Simulation summary

Calculations on HfZr2C2N [P3m1] with r²SCAN yield a volume of 12.6 Å³ per atom. Calculations on ScYGaN3 [P3m1] with PBEsol yield a volume of 11.6 Å³ per atom. Calculations on Ba1 S3 [P-421m, #113] with SCAN yield a volume of 25.2 Å³ per atom. As measured, Ba1 S3 (P21212) has a volume of 24.16 Å³/atom (diffraction). With vdW-DF-cx, we obtain for Ti2CS MAX phase (at 10 GPa) a volume of 11.7 Å³ per atom. As measured, Ti2CS (P63/mmc) at ambient pressure has a volume of 12.49 Å³/atom (diffraction). With PBEsol, we obtain for rock-salt SrO [Fm-3m, #225] a volume of 16.8 Å³ per atom. As measured, it has a volume of 14.99 Å³/atom (diffraction). With PBEsol, we obtain for rock-salt NbC [Fm-3m, #225] (-0.75% uniaxial deformation along [001]) a volume of 11.0 Å³ per atom. As measured, unstrained NbC (Fm-3m) has a volume of 11.16 Å³/atom (diffraction). Calculations on InAlN2 [R3m] (-0.8% biaxial strain in the (0001) plane) with PET-OMAD-S (machine-learned potential) yield a volume of 12.8 Å³ per atom. With PBEsol, we obtain for Sr1 Zn5 [P6/mmm, #191] a volume of 17.8 Å³ per atom. Experiment gives Sr1 Zn5 (Pnma) a volume of 19.59 Å³/atom (diffraction).